We ran optB86b-vdW on ordered TaTe0.5Se0.5 (P-6m2, No. 187) and found that its net moment is 0.0 μB/atom. When Cu2La2O2SeS (P4mm, No. 99) is calculated with hybrid DFT (HSE06), the net moment is 0.0 μB/atom. We ran hybrid DFT (HSE06) on Cs2YF5 (P4/mmm) and found that its calculated band gap is 8.2 eV. When CuCaLi7 (P4/mmm, No. 123) is calculated with a learned potential, which relaxed it where DFT didn't, the volume, as a learned potential alone relaxes it is 20.94 Å³ per atom, the formation energy, as a learned potential alone relaxes it is 0.054 eV per atom and the energy above rivals, as a learned potential alone relaxes it is 74 meV per atom. We ran r2SCAN+rVV10, from the optical spectrum on Mg2SbN (P63/mmc, No. 194) and found that its plasma energy of the free electrons is 6.49 eV. When LaBiS2Cl2 (Pmn21) is calculated with at 0 K, r2SCAN, the largest clamped Pockels coefficient r is 5.85 pm/V, the clamped n³r in the best direction is 68.8 pm/V and the largest clamped n³r over the permittivity along the field is 6.73 pm/V. We ran DFT (r2SCAN) on Y2SiS (I41/amd, No. 141) and found that its energy of formation is -1.6 eV/atom. We ran anisotropic Eliashberg theory in PBEsol on Sc2Ti3CN4 (R-3m) and found that its superconducting temperature by anisotropic Eliashberg theory is 0.4 K. When antiperovskite InSc3N is calculated with DFT (r2SCAN), the volume is 18 Å³/atom. As measured, InSc3N (Pm-3m) has a volume of 17.60 Å³/atom (diffraction). We ran DFT (r2SCAN) on CdPtSc2 (Fm-3m, No. 225) and found that its Fermi velocity is 5.30 10⁵ m/s. When TlKO (C2/m, No. 12) is calculated with hybrid DFT (HSE06), the calculated least direct gap is 2.47 eV. When LaPbO2Cl (P21/m, No. 11) is calculated with DFT (r2SCAN) (remark: without LO-TO splitting), the top optical phonon is 458 cm-1. When B3 MgTe is calculated with DFT (r2SCAN), the energy of formation is -1.1 eV/atom. As measured, MgTe (phase not stated) has a formation enthalpy of -209.3 kJ/mol, or -1.085 eV/atom (298.15 K). We ran DFT (r2SCAN) on Li5SbO5 (C2/m, No. 12) and found that its density-of-states mass of the electrons is 0.56 mₑ, its electron mass in the lightest direction is 0.50 mₑ, its electron mass in the heaviest direction is 0.72 mₑ, its electrons' distance to the next band at their edge is 2.20 eV, its density-of-states mass of the holes is 3.77 mₑ and its hole mass in the lightest direction is 0.93 mₑ. We ran DFT (PBEsol) on B19 Mg0.5Cd0.5 and found that its phonon-limited resistivity at 300 K is 6 μΩ cm. When Cu3Na3O2S (R-3m, No. 166) is calculated with DFT (r2SCAN), the calculated band gap is 0.7 eV. We ran hybrid DFT (HSE06) on wurtzite GaAs (P63mc) and found that its static permittivity is 12. As measured, GaAs (F-43m) has a static permittivity of 13.1 (300 K). We ran PBEsol, at 300 K with vibrations on InYb2Ge2 (P4/mbm, No. 127) and found that its volume at 300 K with vibrations by PBEsol is 22.26 Å³ per atom. In experiments on it, the volume is 22.30 Å³/atom (120 K, diffraction). When YCaSe2 (R-3m, No. 166) is calculated with DFT (r2SCAN), the energy above competing phases is 17 meV/atom and the states at Fermi level is 0.37 per eV per atom. When CaCs4F6 (R-3m, No. 166) is calculated with DFT (r2SCAN), the density is 4.09 g/cm³, the energy above competing phases is 44 meV/atom and the cohesive energy is 4.13 eV/atom. When ScYO3 (R3c, No. 161) is calculated with an independent-particle absorption spectrum (r2SCAN, shifted to HSE06's gap), the photon energy at which absorption reaches 1 per μm is 6.31 eV, the electronic permittivity by independent particles is 3.86, the spread of the onset of absorption between polarisations is 0.03 eV, the absorption coefficient at 589 nm is 0.00 per μm, the birefringence at 589 nm is 0.055 and the calculated height of the onset of absorption above the band gap is 0.04 eV. When HBO2 (Pna21, No. 33) is calculated with DFT (r2SCAN), the volume is 7 Å³/atom. As measured, HBO2 (P21/c) has a volume of 8.88 Å³/atom (diffraction). We ran r2SCAN, of the electrons alone, at long wavelengths on Pb2OsC6N6 (P-3, No. 147) and found that its birefringence is 0.086 and its refractive index is 2.022. When AlB2P3O12 (P1) is calculated with DFT (r2SCAN), the largest longitudinal piezoelectric stress coefficient is 0.32 C/m², the hydrostatic piezoelectric coefficient is 1.4 pC/N, the largest coupling of a longitudinal thickness vibration is 2.5 %, the largest coupling of a shear thickness vibration is 2.9 %, the largest transverse coefficient e31,f of a clamped film is 0.27 C/m² and the largest harvesting figure e31,f²/ε is 1.9 GPa.